WCoB in Pnma
functional: r2SCAN meta-GGA
average volume of tungsten atoms by Bader partitioning: 12.5 Å^3
average volume of cobalt atoms by Bader partitioning: 9.6 Å^3
average volume of boron atoms by Bader partitioning: 8.2 Å^3

Sc6Co2Ag in Immm
functional: r2SCAN meta-GGA
V/N: 19.7 Å^3/atom

Ba5Dy8Zn4O21 in I4/m
functional: r2SCAN meta-GGA
bulk modulus B: 134 GPa

CsPt(SO4)2 in P-1
functional: r2SCAN meta-GGA
me*: 8.30 mₑ

TbErCl6 in C2
functional: r2SCAN+rVV10
me*[010]: 1.1 mₑ
effective mass mn* for electrons 8° away from [101]: 1.2 mₑ
effective mass mn* for electrons 13° away from [10−1]: 2.0 mₑ

LaRhZn3 in P21/m
functional: r2SCAN meta-GGA
reflectance at 450 nm: 52 %
reflectance at 550 nm: 55 %
reflectance at 633 nm: 56 %
reflectance at 650 nm: 57 %

FePd2Ag in P4/mmm
functional: r2SCAN meta-GGA
reflectance at 450 nm: 61 %
reflectance at 550 nm: 59 %
reflectance at 633 nm: 54 %
reflectance at 650 nm: 54 %

Li4Ir2GaSi in P-4m2
functional: r2SCAN meta-GGA
3p-projected electron count per Si site in the occupied bands: 3.1
Si 3p-band center vs. EF (occupied states): -4.02 eV

Na3AmI6 in C2
functional: r2SCAN+rVV10
effective mass mn* for electrons 8° away from [101]: 5.7 mₑ
me*[010]: 23 mₑ

C26H39Cl2N2O4Sc in C2
functional: r2SCAN+rVV10
Sc quadrupolar coupling constant CQ (absolute value): 14.7 MHz
highest Sc NQR frequency: 2.90 MHz
EFG Vzz (Cl): 3.72 ×10²¹ V/m²
EFG asymmetry parameter η at the Cl site: 0.12
Cl quadrupolar coupling constant CQ (absolute value): 7.35 MHz
highest Cl NQR frequency: 3.68 MHz

Y6GeSe5 in C2/m
functional: r2SCAN meta-GGA
V/N: 24.3 Å^3/atom

SrC2O4·H2O in P-1
functional: HSE06 hybrid DFT
computed smallest direct band-gap energy Eg,dir: 5.33 eV
computed Eg (with SOC): 5.33 eV

Sr3Pt2Sb4 in C2/m
functional: r2SCAN+rVV10
average volume of strontium atoms by Bader partitioning: 19.8 Å^3
average volume of platinum atoms by Bader partitioning: 28.1 Å^3
average volume of antimony atoms by Bader partitioning: 32.6 Å^3

K2AgFeCl6 in P21/c
functional: r2SCAN+U+rVV10
distance between the nearest iron and chlorine atoms: 2.40 Å
distance between the nearest silver and chlorine atoms: 2.67 Å
distance between the nearest potassium and chlorine atoms: 3.10 Å

NbMnB2 in Pnma
functional: r2SCAN meta-GGA
magnetic moment per atom: 0.00 Bohr magnetons per atom

Pd6Cu5Si in Cmmm
functional: r2SCAN meta-GGA
imaginary part of the interband dielectric function at 0.5 eV: 52
imaginary part of the interband dielectric function at 0.75 eV: 43
imaginary part of the interband dielectric function at 1 eV: 37
imaginary part of the interband dielectric function at 1.25 eV: 34
imaginary part of the interband dielectric function at 1.5 eV: 28
imaginary part of the interband dielectric function at 2 eV: 17

Rb2KCaBr5 in Immm
functional: r2SCAN+rVV10
E_hull: 77 meV/atom
E_coh: 3.40 eV/atom
ρ_calc: 3.09 g/cm^3

Co3NiP4 in Pm
functional: r2SCAN meta-GGA
magnetic moment per atom: 0.00 Bohr magnetons per atom

CsCeTiS4 in P21/m
functional: r2SCAN+rVV10 shifted to the HSE06 gap
photon energy hν at the 1 per micron onset of direct absorption: 3.19 eV
computed onset–gap separation (E_onset − E_gap): 0.02 eV
photon energy hν at the 10 per micron onset of direct absorption: 4.94 eV
coefficient of direct absorption for 589 nm light: 0.00 per μm
ideal solar cell efficiency for a 0.5 μm thick absorber with direct absorption only: 1.8 %

eta-MgZn2 in P63/mmc
functional: r2SCAN meta-GGA
remark: metallic, and in good metals electrons carry most of the heat
electronic thermal conductivity LσT at 300 K (Wiedemann–Franz): 60 W/mK
Pugh ratio (K/G): 1.78
speed of sound (longitudinal): 4.96 km/s
sound velocity vT (shear mode): 2.81 km/s
average sound velocity: 3.13 km/s
characteristic Debye temperature Θ: 369 K
glass limit of κ_lat: 0.93 W/mK

Pd4Ag3Au4 in Immm
functional: r2SCAN meta-GGA
imaginary part of the interband dielectric function at 0.5 eV: 59
imaginary part of the interband dielectric function at 0.75 eV: 32
imaginary part of the interband dielectric function at 1 eV: 24
imaginary part of the interband dielectric function at 1.25 eV: 20
imaginary part of the interband dielectric function at 1.5 eV: 19
imaginary part of the interband dielectric function at 2 eV: 15

Ba2PdAu3In4 in P-4m2
functional: r2SCAN meta-GGA
width of the hyperbolic region: 0.00 eV
absorptive part ε2 of the interband dielectric function averaged from 800 to 2500 nm: 39

Ce2PdIn8 in P4/mmm
functional: r2SCAN meta-GGA
log-log slope of magnetic moment versus volume: 0.65
bulk modulus: 62.6 GPa

CmPdCuSi2 in I-4m2
functional: r2SCAN meta-GGA
V/N: 16.7 Å^3/atom

Pt4Ag in Immm
functional: r2SCAN meta-GGA
imaginary part of the interband dielectric function at 3 eV: 11
imaginary part of the interband dielectric function at 5 eV: 4.8

BaCr10O15 in Cmce
functional: r2SCAN+U
V/N: 10.6 Å^3/atom
measured: volume = 10.51 Å³/atom (diffraction)

BaAgGe in Pmma
functional: r2SCAN meta-GGA
formation energy from the elements: -0.46 eV/atom

Ba3Sn5 in Cmcm
functional: r2SCAN meta-GGA
reflectance at 450 nm: 50 %
reflectance at 550 nm: 49 %
reflectance at 633 nm: 48 %
reflectance at 650 nm: 47 %

Ca2CuSi in P21/m
functional: r2SCAN meta-GGA
⟨q_Bader⟩(Ca): 1.33 e
⟨q_Bader⟩(Cu): -1.09 e
⟨q_Bader⟩(Si): -1.57 e

PbTa2V2O11 in R-3m
functional: r2SCAN meta-GGA
⟨q_Bader⟩(Pb): 1.58 e
⟨q_Bader⟩(Ta): 3.10 e
⟨q_Bader⟩(V): 2.28 e
⟨q_Bader⟩(O): -1.12 e

Li3Tl3HgBr8 in R-3m
functional: r2SCAN+rVV10
formation energy from the elements: -1.14 eV/atom

Ti2TaP2 in P4/mbm
functional: r2SCAN meta-GGA
imaginary part of the interband dielectric function at 0.5 eV: 86
imaginary part of the interband dielectric function at 0.75 eV: 47
imaginary part of the interband dielectric function at 1 eV: 42
imaginary part of the interband dielectric function at 1.25 eV: 38
imaginary part of the interband dielectric function at 1.5 eV: 27
imaginary part of the interband dielectric function at 2 eV: 16